According to r²SCAN+rVV10, InSbSe (Pnma, no. 62) has an average volume per atom of 29.5 Å^3/atom. At the PBEsol level, Ta4Nb2C5 (C2/m) shows an E<sub>f</sub> of -0.70 eV atom⁻¹. At the r²SCAN+D4 level, the (001) Ta<sub>2</sub>NbSe<sub>2</sub>S<sub>4</sub> surface (Cm, no. 8) shows a surface energy of 0.14 J m⁻². At the an optimally tuned hybrid with spin-orbit coupling level, MgSeO<sub>4</sub> (magnesium selenate) (Cmcm, no. 63) shows a calculated band gap of 6.95 eV. At the r2SCAN level, MnNi6Al (Fm-3m) shows a maximum on-site magnetic moment of 3.48 μ_B, a μ<sub>0M</sub> of 0.82 T, a spin polarization ratio at the Fermi energy (absolute value) of 22 % and a FM stabilisation energy against the most favourable competing order of 36 meV per magnetic atom. In the lab, MnNi6Al (alloy, Pm-3m) shows a saturation moment per atom of 0.4662 μB (vibrating sample magnetometer down to 4.2 K). At the DD-RSH-CAM with spin-orbit coupling level, GaSiO<sub>3</sub> (C2/c, no. 15) shows a calculated DD-RSH-CAM direct–fundamental gap difference E<sub>g</sub>,dir − E<sub>g</sub> of 0.16 eV. According to r²SCAN+rVV10, the (22-1) TlLa(CO<sub>3</sub>)<sub>2</sub> surface (C2/c, no. 15) has a surface energy of 0.54 J m⁻². At the HSE06 level, a neutral sulfur vacancy in wurtzite-stannite Cu<sub>2</sub>HgGeS<sub>4</sub> (S-rich) shows an energy of formation of 1.72 eV. According to HSE06, NaAg<sub>3</sub>HfS<sub>4</sub> (P-43m, no. 215) has an E<sub>f</sub> of -0.89 eV atom⁻¹. At the r2SCAN level, NdHf<sub>2</sub>F<sub>11</sub> (Ibam, no. 72) shows a bulk modulus B of 92 GPa. According to r²SCANh, ordered Ba<sub>0.125</sub>Sr<sub>0.875</sub>Cu<sub>2</sub>SiSe<sub>4</sub> (I222, no. 23) has a calculated band gap of 1.94 eV. According to r2SCAN, Hf2Mn3Ir (P63/mmc) has a shear modulus G of 86 GPa and a Young's modulus (Y) of 212 GPa. According to r2SCAN, the (100) surface of NdMg5Ni (Cmcm) (no spin) has a surface energy of 0.96 J m⁻². At the HSE06 level, NaLa<sub>2</sub>Ag<sub>3</sub>Te<sub>8</sub> (P4mm, no. 99) shows a calculated band gap of 0.00 eV. According to r2SCAN, the (121) Mg<sub>7</sub>SiN<sub>6</sub> surface (Ibam, no. 72) has a surface energy of 1.64 J m⁻². At the r²SCAN+rVV10 level, Ba<sub>3</sub>SbP (P2<sub>1</sub>/c, no. 14) shows a bulk modulus B of 28 GPa.